According to DFT-PBEsol, orthorhombic ordered Sc0.5Ga0.25Al0.25N in Imm2 has a lattice parameter along the a axis of 4.361 Å, a unit cell dimension b of 4.370 Å, a c lattice constant of 17.10 Å, a density of 4.946 g/cm3, an average distance from each atom to its closest neighbor of 2.082 Å and a shortest Sc–neighbor distance in the first coordination shell of 2.091 Å.
According to DFT-PBE, tetragonal germanium (Ge) in P43212 (under uniaxial strain of -1.2% in the [110] direction) has a lattice parameter along the a axis of 5.990 Å, a c lattice constant of 7.191 Å, a density of 5.609 g/cm3, an average distance from each atom to its closest neighbor of 2.518 Å, a shortest Ge–neighbor distance in the first coordination shell of 2.518 Å and a maximum distance from Ge to its first-shell neighbors of 2.550 Å. In the lab, Ge (γ, tP12, P43212) shows a density of 5880 kg/m³ (metastable, decompressed from high pressure). In the lab, unstrained Ge (γ, tP12, P41212) shows a = 5.93, c = 6.98 Å (metastable, decompressed from β-Ge).
At the DFT-PBEsol level, γ′-tetracobalt nitride (FM spin arrangement) shows a lattice parameter along the a axis of 3.669 Å, a density of 8.394 g/cm3 and an average distance from each atom to its closest neighbor of 1.987 Å. In the lab, Co4N (Pm-3m) shows a = 3.738 Å.
At the DFT-PBE level, orthorhombic Ba2BiNbO6 (barium bismuth niobium oxide) in Amm2 shows a lattice parameter along the a axis of 8.348 Å, a unit cell dimension b of 6.409 Å, a c lattice constant of 6.572 Å, a density of 6.352 g/cm3 and an average distance from each atom to its closest neighbor of 2.163 Å.
At the DFT-r2SCAN level, orthorhombic lead tin fluoride (PbSnF4) in C2221 ((010) biaxial strain, ε = -2%) shows a lattice parameter along the a axis of 6.968 Å, a unit cell dimension b of 7.264 Å, a c lattice constant of 8.020 Å, a density of 6.576 g/cm3, an average distance from each atom to its closest neighbor of 2.195 Å and a shortest Sn–neighbor distance in the first coordination shell of 2.116 Å. Measurements on unstrained PbSnF4 (tetragonal, P4/nmm) find a density of 6.57 g/cm³ (X-ray density).
According to DFT-PBE, tetragonal barium iron tantalate (Ba2FeTaO6) in P4/mmm ((001) biaxial strain, ε = +3%) (remark: not the ground state) has a lattice parameter along the a axis of 4.147 Å, a c lattice constant of 8.243 Å, a density of 7.116 g/cm3, an average distance from each atom to its closest neighbor of 2.183 Å, a shortest Ta–neighbor distance in the first coordination shell of 1.959 Å and a maximum distance from Ta to its first-shell neighbors of 2.073 Å.
According to DFT-PBEsol, rhombohedral Ta4OsFe2Ir intermetallic in R-3m (under uniaxial strain of -2.4% in the [0001] direction) has a lattice parameter along the a axis of 4.442 Å, a c lattice constant of 21.05 Å, a density of 16.87 g/cm3, an average distance from each atom to its closest neighbor of 2.622 Å, a shortest Os–neighbor distance in the first coordination shell of 2.624 Å and a maximum distance from Os to its first-shell neighbors of 2.701 Å.
At the DFT-PBE level, triclinic CaCuV4O12 (calcium copper vanadium oxide) in P-1 shows a lattice parameter along the a axis of 5.425 Å, a unit cell dimension b of 7.009 Å, a c lattice constant of 7.251 Å, a density of 3.303 g/cm3, an average distance from each atom to its closest neighbor of 1.764 Å and a shortest O–neighbor distance in the first coordination shell of 1.634 Å.
At the DFT-PBEsol level, cubic strontium stannate (SrSnO3) in Pm-3m (10 GPa) shows a lattice parameter along the a axis of 3.989 Å, a density of 6.654 g/cm3 and an average distance from each atom to its closest neighbor of 2.160 Å. Experimentally, SrSnO3 (orthorhombic, Pnma) at ambient pressure has a density of 6.56 g/cm³ (powder, X-ray density).
According to DFT-PBE, orthorhombic ordered Zr0.75Ti0.25N in Pmmm has a lattice parameter along the a axis of 3.198 Å, a unit cell dimension b of 4.529 Å, a c lattice constant of 6.394 Å, a density of 6.770 g/cm3, an average distance from each atom to its closest neighbor of 2.236 Å and a shortest Zr–neighbor distance in the first coordination shell of 2.238 Å.
According to PBE+U, rhombohedral Ba4CrW2O12 (barium chromium tungsten oxide) in R-3m has a lattice parameter along the a axis of 5.740 Å and a c lattice constant of 28.19 Å.
According to PBE+D3(BJ), trigonal GeSSe in P3m1 has a lattice parameter along the a axis of 3.512 Å, a c lattice constant of 5.846 Å, a density of 4.883 g/cm3, an average distance from each atom to its closest neighbor of 2.481 Å, a shortest Ge–neighbor distance in the first coordination shell of 2.454 Å and a maximum distance from Ge to its first-shell neighbors of 2.534 Å. Measurements on GeSSe (β) find a density of 3.6 g/cm³ (after shock compression).
At the DFT-PBE level, HfZrO4 in P-4m2 (+3% uniaxial strain along [001]) shows a lattice parameter along the a axis of 3.596 Å, a c lattice constant of 5.412 Å, a density of 7.918 g/cm3, an average distance from each atom to its closest neighbor of 2.060 Å, a shortest Hf–neighbor distance in the first coordination shell of 2.055 Å and a maximum distance from Hf to its first-shell neighbors of 2.055 Å.
According to DFT-PBE, tetragonal TiMn2Bi intermetallic in I4/mcm has a lattice parameter along the a axis of 10.43 Å and a c lattice constant of 5.394 Å.
According to DFT-PBEsol, monoclinic ordered Ga0.25Al0.75N in C2/m ((001) biaxial strain, ε = +2%) has a lattice parameter along the a axis of 10.50 Å, a unit cell dimension b of 3.369 Å, a c lattice constant of 10.29 Å, a density of 4.129 g/cm3, an average distance from each atom to its closest neighbor of 1.910 Å and a shortest Ga–neighbor distance in the first coordination shell of 1.931 Å.
At the DFT-PBEsol level, monoclinic BiSbS3 in C2 ((001) biaxial strain, ε = +1%) shows a lattice parameter along the a axis of 10.01 Å, a unit cell dimension b of 7.519 Å, a c lattice constant of 6.885 Å, a density of 5.722 g/cm3, an average distance from each atom to its closest neighbor of 2.561 Å and a shortest Bi–neighbor distance in the first coordination shell of 2.627 Å.
At the DFT-PBEsol level, tetragonal Cu2CdSiSe4 in I-4 shows a lattice parameter along the a axis of 5.608 Å, a c lattice constant of 11.24 Å, a density of 5.480 g/cm3 and an average distance from each atom to its closest neighbor of 2.379 Å.
According to DFT-r2SCAN, monoclinic InCuO (indium copper oxide) in C2/c (2.5 GPa) has a lattice parameter along the a axis of 6.861 Å, a unit cell dimension b of 6.143 Å, a c lattice constant of 10.25 Å, a density of 6.244 g/cm3, an average distance from each atom to its closest neighbor of 1.989 Å and a shortest O–neighbor distance in the first coordination shell of 1.809 Å.
According to DFT-PBEsol, PbGeSSe in Pmc21 (-1% biaxial strain in the (010) plane) has a lattice parameter along the a axis of 3.976 Å, a unit cell dimension b of 4.212 Å, a c lattice constant of 11.12 Å, a density of 6.973 g/cm3, an average distance from each atom to its closest neighbor of 2.524 Å and a shortest Pb–neighbor distance in the first coordination shell of 2.828 Å.
At the PBE+U level, hexagonal Eu2Ni9Cu3P7 (europium nickel copper phosphide) in P-6 shows a lattice parameter along the a axis of 9.198 Å and a c lattice constant of 3.771 Å.
According to DFT-r2SCAN, TaN in I41md has a lattice parameter along the a axis of 2.906 Å, a c lattice constant of 10.25 Å, a density of 14.96 g/cm3, an average distance from each atom to its closest neighbor of 2.218 Å, a shortest N–neighbor distance in the first coordination shell of 2.218 Å and a maximum distance from N to its first-shell neighbors of 2.258 Å. Experiment gives TaN (phase not stated) a density of 14.1 g/cm³ (X-ray density).
According to DFT-r2SCAN, tetragonal Pb3Ti2SnO9 (lead titanium tin oxide) in P4mm ((001) biaxial strain, ε = -2.4%) has a lattice parameter along the a axis of 3.866 Å, a c lattice constant of 13.56 Å, a density of 8.029 g/cm3, an average distance from each atom to its closest neighbor of 2.029 Å, a shortest Ti–neighbor distance in the first coordination shell of 1.761 Å and a maximum distance from Ti to its first-shell neighbors of 2.610 Å.
At the DFT-PBEsol level, orthorhombic ordered Ge0.125Si0.875 in Amm2 (under uniaxial strain of +1% in the [001] direction) shows a lattice parameter along the a axis of 3.861 Å, a unit cell dimension b of 7.713 Å, a c lattice constant of 11.03 Å, a density of 2.722 g/cm3, an average distance from each atom to its closest neighbor of 2.363 Å and a shortest Ge–neighbor distance in the first coordination shell of 2.391 Å.
At the DFT-PBEsol level, monoclinic TaNb2V3N6 (tantalum niobium vanadium nitride) in Pm (under uniaxial strain of -2% in the [010] direction) shows a lattice parameter along the a axis of 5.651 Å, a unit cell dimension b of 2.787 Å, a c lattice constant of 7.398 Å, a density of 8.816 g/cm3, an average distance from each atom to its closest neighbor of 2.094 Å and a shortest Nb–neighbor distance in the first coordination shell of 2.105 Å.